Q: What does r2SCAN give for Mg₃Sb₂ [P-3m1, #164] (-1.5% (0001) biaxial strain)?
A: The volume is 25.6 Å³/atom.
In the lab, unstrained Mg3Sb2 (P-3m1) shows a volume of 26.18 Å³/atom (diffraction).

Q: What does PBE give for TaSiC₂ [P6₃mc, #186]?
A: The lowest optical phonon at the zone centre (negative if imaginary) is 58.66 cm⁻¹.

Q: What does LAK give for corundum-type In2O3 [R-3c] (+3.6% biaxial strain in the (0001) plane)?
A: The mean electron effective mass is 0.17 m_e.
As measured, unstrained In2O3 (cubic, Ia-3) has an electron mass of 0.3 m_e.

Task: estimate the PBEsol result for GdYP₂ [R-3m, #166].
Answer: density of states within about 0.2 eV of the Fermi level 0.110 states/eV per atom, spin polarisation near the Fermi level 21.78 % and largest spin moment on one atom 6.960 μB

Task: estimate the PBE+D3(BJ) result for TiSn₂SSe₅ [P3m1, #156] (uniaxial strain ∥ [11-20]: +3%, transverse dimensions constant).
Answer: energy relative to the unstrained cell 5.733 meV/atom and uniaxial stress, positive in tension 2.927 GPa

Q: What does PBEsol give for RhCu [P-6m2] (remark: doubtful)?
A: The spin polarisation near the Fermi level is -23.64 %.

Q: What does PBEsol give for beta1-PdZn (uniaxial strain ε = -1.6% along [001])?
A: The mean transverse strain is 0.671 %.

Q: What does LDA give for osbornite (TiN) (uniaxial strain ε = +0.5% along [001])?
A: The density is 5.624 g/cm³, the mean distance to the nearest neighbour is 2.086 Å, the shortest distance from Ti to its first shell of neighbours is 2.086 Å, the longest distance from Ti to its first shell of neighbours is 2.099 Å and the mean transverse strain is -0.093 %.
Experimentally, unstrained TiN (NaCl type, Fm-3m) has a density of 5.398 g/cm³ (298 K, theoretical density from lattice constant).